Simulation summary

Formula; Space group; System; Method; Remark; Result; observed
NaCdSi; P4/nmm; -; MACE-MPA-0 (machine-learned potential); -; "shear modulus (VRH average) 14.24 GPa; E_Hill 37.27 GPa; elastic modulus C11 53.64 GPa; elastic modulus C12 13.05 GPa; elastic modulus C13 27.41 GPa; elastic modulus C33 52.46 GPa"; -
Fe5Co2Pd; #160; -; EAM (force field); -; "shear modulus (VRH average) 69.64 GPa; E_Hill 185.9 GPa; elastic modulus C11 313.0 GPa; elastic modulus C12 136.9 GPa; elastic modulus C13 111.8 GPa; elastic modulus C33 342.0 GPa"; -
MnNi2Co3; #12; -; MACE-MPA-0 (machine-learned potential); -; ΔHf 0.0 eV atom⁻¹; -
CSe2; #136; at 3 GPa; rVV10; -; average electron effective mass 0.58 m_e; -
C2H3HgClN; P21/m; -; HSE06+D3(BJ); -; average DOS within approximately ±0.4 eV of the Fermi level 0.058 states/eV per atom; -
ScCu3P2; #164; -; GGA-PBEsol; without LO-TO splitting; highest optical phonon frequency at Γ 330 cm⁻¹; -
Mg5RhZn; #123; -; PET-OMAD-S (machine-learned potential); -; ΔHf -0.1 eV atom⁻¹; -
Ni2AuIn2; #156; at 8 GPa; r²SCAN; -; volume per atom 16 Å³/atom; -
chalcopyrite MgSiAs2; I-42d; -; PBEsol+D3; -; calculated VBM–CBM gap 1.3 eV; optical gap 1.83 eV (at an unstated temperature)
ordered In0.2Ga0.4Al0.4P; #20; -; HSE06; -; calculated VBM–CBM gap 2.3 eV; -
ordered AgAlS1.5Te0.5; #5; +1.6% uniaxial strain along [001], other dimensions held; HSE06; -; "calculated direct band gap 2.638 eV; strain energy 1.343 meV atom⁻¹; uniaxial normal stress (compression negative) 1.207 GPa"; -
AsTe; #225; +3.6% shear strain between [001] and [110]; r²SCAN; -; "mean nearest-neighbour (NN) spacing 2.952 angstrom; shortest center-to-vertex distance in the As coordination polyhedron 2.952 angstrom; longest As–neighbour distance in the first coordination sphere 2.952 angstrom"; -
TiGeO4; #82; -; optPBE-vdW; -; "E_onset (α = 10 μm⁻¹) 4.605 eV; spectral reflectance at 589 nm 7.333 %; refractive index at 589 nm 1.743; extinction coefficient at 589 nm 0.000; refractive index at 193 nm 1.831; extinction coefficient at 193 nm 1.438"; -
InAlW2O8; P-3m1; -; EV93; -; median optical excitation energy 7.500 eV; -
B3 BeSe; -; -1% biaxial strain in the (111) plane; PET-OMat-S+D3(BJ) (machine-learned potential); -; volume per atom 16 Å³/atom; -
In2O3; Cmc21; +1.5% biaxial strain in the (001) plane; HSEsol; -; calculated direct band gap 2.552 eV; unstrained In2O3 (cubic bixbyite, Ia-3): band gap 2.7 eV (single crystal, photoemission)
Nb5Te2; #139; -; r²SCAN+rVV10; -; average DOS within approximately ±0.2 eV of the Fermi level 0.798 states/eV per atom; -
MgSc2GeN4; #121; -; r²SCAN; -; volume per atom 13 Å³/atom; -
scheelite-type LuVO4; I41/a; +1.6% biaxial strain in the (001) plane; DD-RSH-CAM; -; calculated VBM–CBM gap 5.5 eV; unstrained LuVO4 (I41/amd): band gap 3.79 eV (normal-incidence reflectance maximum)
Au2GaSn2; Cmc21; -; HSE12s; -; average DOS within approximately ±0.2 eV of the Fermi level 0.225 states/eV per atom; -
NaScAsH; #186; -; EV93; -; harmonic average of the effective mass of holes over crystal directions 0.444 m_e; -
Sc2FeRu3C2P2; #8; +1.6% biaxial strain in the (100) plane; r²SCAN; -; calculated VBM–CBM gap 0.0 eV; -
C18H10Cl2O2S2; #2; at 1 GPa; r²SCAN+D3(BJ); -; volume per atom 10 Å³/atom; C18H10Cl2O2S2 (P-1) at ambient pressure: volume 11.20 Å³/atom (130 K, diffraction)
YAl6BN8; P3m1; -; rev-vdW-DF2; -; harmonic average of the effective mass of holes over crystal directions 1.197 m_e; -